Calculated properties

Crystal, Space group, System, Theory, Remark, Result, lab value
MgIrZn, I4mm, "(110) surface, 17.8 Å film", HSE06 hybrid DFT, -, work function 4.30 eV, -
Zr3Ir2PdAl3, "P-62m, hexagonal", "(10-10) slab, slab thickness = 18.5 Å", HSE06 hybrid DFT, -, work function 3.92 eV, -
Tl5Cl3Br2, C2/m, "(010) surface, 4.4 Å film", vdW-DF2, doubtful: it includes the strain energy of another functional's geometry, surface energy 0.18 J/m2, -
InGeS3, -, isolated sheet, DFT-LDA, -, ionization energy 6.40 eV, -
CaIrPtSi2, "P4/nmm, tetragonal", -, r2SCAN+D3(BJ)+SOC, -, density of states within about 0.4 eV of the Fermi level 0.348 states/eV per atom, -
Ga3AlP4, P-1, "neutral Al-on-P antisite (site 1 of 4), 32-atom cell", r2SCAN meta-GGA, -, computed gap between filled and empty levels 0.000 eV, -
CaAg2SnS4, "I-42m, tetragonal", -, MACE-MPA-0+D3(BJ) (machine-learned potential), doubtful: it relaxed to a cell whose proportions differ from the given one's by over 8%, elastic constant C44 12.68 GPa; Poisson's ratio (Hill average) 0.414, -
Hf2CuSi4, "Cmcm, orthorhombic", "(001) slab, slab thickness = 9.1 Å", GGA-PBEsol, -, mean distance to the nearest neighbour 2.489 Å; distance between the film's outermost nuclei 7.540 Å; shortest distance between two atoms 2.276 Å, -
ScBi2SbSe6, "Cm, monoclinic", -, PET-MAD-S 1.6+D3(BJ) (machine-learned potential), -, shear modulus (Hill average) 21.95 GPa; Young's modulus (Hill average) 54.52 GPa; Poisson's ratio (Hill average) 0.242, -
Hf3Ta2Ga3, "P-31m, trigonal", "neutral vacant Ga site (Va_Ga), 48 atoms per supercell", HSE06 hybrid DFT, -, density of states within about 0.4 eV of the Fermi level 0.400 states/eV per atom, -
TaIrCo4, F-43m, -, GGA-PBEsol, -, density of states within about 0.4 eV of the Fermi level 1.361 states/eV per atom; spin polarisation near the Fermi level -47.09 %; largest spin moment on one atom 1.305 μB, -
Zr4NbPd3, "P4/mmm, tetragonal", -, r2SCAN meta-GGA, -, density of states within about 0.2 eV of the Fermi level 1.076 states/eV per atom, -
RhPt2Cu5, I4/mmm, -, r2SCAN meta-GGA, -, formation energy -0.08 eV/atom, -
Ba2MnS3, "Pnma, orthorhombic", -, optB86b-vdW+U, not the ground state, largest spin moment on one atom 4.469 μB, "ordered moment 3.38 μB (orthorhombic Pnma, single crystal, for Mn, 4 K, single-crystal neutron diffraction)"
MgMn2F6, "R-3, rhombohedral", "(0001) slab, slab thickness = 20.3 Å", r2SCAN meta-GGA, doubtful: the cell's symmetry or starting geometry may have kept it from a lower structure, surface energy 0.44 J/m2, -
LaGaAl, "P63/mmc, hexagonal", "Si replacing Al (Si_Al), 1 in every 8 substituted", r2SCAN meta-GGA, -, density of states within about 0.4 eV of the Fermi level 0.497 states/eV per atom, -